Simulation summary

ordered In0.25Ga0.75P0.5Sb0.5 [No. 156], -1.5% isotropic strain within the (0001) plane; DFT-PBEsol; volume 25.0 Å³/atom
KTaO3 [No. 148]; DFT-r2SCAN; transverse speed of sound in a polycrystal 2.519 km/s; elastic Debye temperature 337.9 K; vs lab value: KTaO3 (cubic perovskite, Pm-3m): Debye temperature 594 K (from elastic constants)
Sr2ZnI6 [No. 12]; r²SCAN+rVV10; density 5.056 g/cm³; mean distance to the nearest neighbour 3.006 Å; lattice constant a 14.19 Å; lattice constant b 4.565 Å; lattice constant c 10.18 Å; β of the conventional cell 93.64 °
LaRh2Zn2B [P4/mmm]; DFT-HSE06; energy of formation -0.71 eV/atom
As2GeO5 [Cmc21]; DFT-PBEsol (remark: doubtful: two programs disagree under PBEsol); volume 14.1 Å³/atom
VRu2Zn [No. 123], -0.5% uniaxial deformation along [110]; DFT-PBEsol; volume 13.1 Å³/atom
Ag2S3 [No. 43]; DFT-r2SCAN (remark: without LO-TO splitting); top optical phonon 455 cm-1
MgTiN2 [No. 166]; r²SCANh; calculated smallest direct gap 2.419 eV
Hf4NiAl [No. 97]; DFT (LDA); density of states within about 0.2 eV of the Fermi level 1.095 states/eV per atom
CdI2-type SnSe2, +3.38% [11-20]/[0001] shear strain; optB88-vdW (remark: without LO-TO splitting); top optical phonon 226 cm-1
CuO [P42/mmc], -1.2% uniaxial strain along [001]; DFT-PBEsol; resistivity from phonons at 300 K (in the basal plane) 42.71 μΩ cm; resistivity from phonons at 300 K (along c) 23.09 μΩ cm; electron-phonon coupling constant λ 0.438; electrons' mean free path at 300 K 3.742 nm
PbSnSSe [No. 160], -0.8% uniaxial deformation along [1-100]; DFT-PBEsol; energy relative to the unstrained cell 0.313 meV/atom; uniaxial stress, positive in tension -0.479 GPa
L12 MnNi3 [Pm-3m], -0.8% biaxial strain in the (001) plane; MACE-MPA-0 (machine-learned potential); volume 11.3 Å³/atom; vs lab value: unstrained MnNi3 (Pm-3m): volume 11.60 Å³/atom (diffraction)
W3MoS8 [P-6m2]; r²SCAN+rVV10 (remark: without LO-TO splitting); top optical phonon 473 cm-1
ordered InP0.2Sb0.8 [No. 160], +3% isotropic strain within the (0001) plane; DFT-r2SCAN (remark: without LO-TO splitting); top optical phonon 291 cm-1
CaCdSe2 [P4/mmm], on the lattice of CaMgSe2; DFT-HSE06 (remark: doubtful); calculated smallest direct gap 1.061 eV
ZnTaPt2 [Pmm2]; r²SCAN-L; density of states within about 0.2 eV of the Fermi level 0.574 states/eV per atom; mean Fermi velocity 4.733 10⁵ m/s
1T-MnSe2; r²SCAN+rVV10; density of states within about 0.4 eV of the Fermi level 0.283 states/eV per atom; spin polarisation near the Fermi level 75.44 %; largest spin moment on one atom 3.425 μB; vs lab value: MnSe2 (pyrite, Pa-3): ordered moment 5 μB (for Mn)
Sr2MnO2F2 [I4/mmm]; BLYP (remark: not the ground state); density of states within about 0.2 eV of the Fermi level 0.289 states/eV per atom; spin polarisation near the Fermi level -81.36 %; largest spin moment on one atom 2.902 μB
PbSiAs2 [I-42d]; DFT (LDA); density of states within about 0.2 eV of the Fermi level 0.049 states/eV per atom
W2Si [No. 164]; r²SCAN+rVV10; volume 14.6 Å³/atom
fcc Pd, -0.75% isotropic strain within the (111) plane; TPSS; calculated band gap 0.00 eV; vs lab value: unstrained Pd (Fm-3m): band gap 0 eV (a metal, no gap)
SrLi2GeS2Se2 [No. 5]; DFT-PBEsol; volume 21.9 Å³/atom
ZrNbMoRu [No. 216]; DFT (LDA); volume 16.1 Å³/atom
RbZnAuS2 [No. 67]; DFT-PBEsol (remark: doubtful); mean electron mass 0.44 m_e
ZrMoCN [No. 157]; PBEsol+DMFT; largest lasting moment of a d shell in the paramagnet 0.188 μB; largest instantaneous moment of a d shell 1.753 μB; mass enhancement of the quasiparticles 1.070
ordered Cd0.2Zn0.8S0.6Te0.4 [No. 160]; DFT-r2SCAN; mean electron mass 0.16 m_e
RhPt5 [No. 65], +1.5% isotropic strain within the (010) plane; DFT-PBEsol; lowest optical phonon at the zone centre (negative if imaginary) 110.2 cm⁻¹
27R-SiC, +2% axial strain along [0001] at fixed cross-section; DFT-r2SCAN (remark: without LO-TO splitting); top optical phonon 927 cm-1; vs lab value: unstrained SiC (3-layer polytype, F-43m): highest zone-centre phonon 795 cm⁻¹ (Raman)
In4AlP5 [I-4m2]; DFT-HSE06; energy of formation -0.40 eV/atom
Sc2HfAlN [No. 123]; DFT (LDA); density of states within about 0.2 eV of the Fermi level 0.467 states/eV per atom
ZrAgAl [No. 187], +1.5% axial strain along [0001] at fixed cross-section; DFT-HSE06; lowest optical phonon at the zone centre (negative if imaginary) 108.0 cm⁻¹